Crystal & Symmetry & Theory & Volume [Å³/atom] & experiment \\
\hline
orthorhombic HfRh & Cmcm, No. 63 & PET-OMat-S (machine-learned potential) & 17.8 & HfRh (Pm-3m): volume 16.80 Å³/atom (diffraction) \\
monoclinic AgGaP$_{2}$S$_{6}$ & C2, No. 5 & HSE06+D3(BJ) & 19.6 & - \\
hexagonal Pd$_{2}$AgZn$_{6}$ & P$\bar{6}$2m, No. 189 & MACE-MPA-0 (machine-learned potential) & 15.3 & - \\
monoclinic SrCa$_{5}$P$_{3}$At$_{3}$ & Cm, No. 8 & PBEsol & 30.5 & - \\